| crystal | space group | measured | theory | atomic volume [Å^3/atom] |
|---|---|---|---|---|
| A15 Ti3Ir | - | volume 15.64 Å³/atom (diffraction) | DFT-r2SCAN | 15.7 |
| La2Al17 | R-3m | - | DFT-r2SCAN | 18.4 |
| IrO3 | R-3c | - | DFT-r2SCAN | 10.6 |
| Nb4Al2C | Fd-3m | - | DFT-r2SCAN | 15.3 |
| CuHg2GaSe4 | I-4 | - | r2SCAN+rVV10 | 25.0 |
| monoclinic Ga2S3 | - | volume 21.34 Å³/atom (294 K, diffraction) | DFT-r2SCAN | 22.0 |
| Ni5MnO4(BO3)2 | Pnma | - | r2SCAN+U | 9.2 |
| SrLu7Nb8C16 | P-1 | - | DFT-r2SCAN | 12.8 |